First-principles data

orthorhombic barium metavanadate (space group C222) / r²SCAN / max. atomic spin moment ms 0.000 μ_B
gallium selenide, 2D form, -1% uniaxial strain along the shortest lattice vector / PET-MAD-S 1.6 (machine-learned potential) / strain energy Es 0.738 meV/atom / uniaxial stress (tension positive) -0.770 N/m
rock-salt zirconium nitride (space group Fm-3m) / PW91 / atomic volume 12 Å³ per atom [lab value: volume 11.99 Å³/atom (diffraction)]
tetragonal ThSbTe (space group P4/nmm), ε_biax = +2% in the (100) plane / PBEsol / strain energy Es 5.828 meV/atom / average in-plane normal stress (+ tensile, − compressive) 1.720 GPa
trigonal CuGeSb2Te5 (space group P3m1) / rev-vdW-DF2 / formation energy per atom -0.1 eV per atom
cubic RhCuAl2 (space group Fm-3m), sheared by +3.38% between the [001] and [110] axes / revPBE / D(E) averaged from about 0.2 eV below to about 0.2 eV above EF 0.360 states/eV per atom / Fermi velocity averaged over the Fermi surface 8.340 10⁵ m/s
monoclinic HfSi3C2Ge2 (space group Cm) / PBE / D(E) averaged from about 0.2 eV below to about 0.2 eV above EF 0.129 states/eV per atom
hexagonal LiAgNi2O4 (space group P63/mmc) / PBE+U / net magnetic moment μ 0.2 μB per atom